Zn2Al (P-3m1) by r²SCAN+rVV10 => incompressibility 92 GPa
AcC9 (P-3m1), (0001) surface by r²SCAN+D4 => work function φ 3.64 eV
Sr4ZnPbN2 (Cmmm) by r²SCAN+rVV10 => cell volume per atom 24.6 Å3/atom
KAl<sub>3</sub>Ge (P4/nmm) by r²SCAN+rVV10 => cell volume per atom 21.2 Å3/atom
HgCdBe3Se5 (P21) by r²SCAN+rVV10 => density 5.81 g/cm³, energy above the convex hull of competing phases 37 meV atom⁻¹
dimorphite (As4S3) (Pnma) by r²SCAN+rVV10 => cell volume per atom 26.1 Å3/atom; vs experiment: volume = 26.28 Å³/atom (diffraction)
Ca4Fe5Ni6 (P-62m) by r²SCAN => formation energy per atom 0.05 eV per atom
GdBi<sub>5</sub>MnGe<sub>5</sub>Te<sub>15</sub> (Cm), (13-3) surface plane by r²SCAN+rVV10 => surface formation energy 0.42 J/m2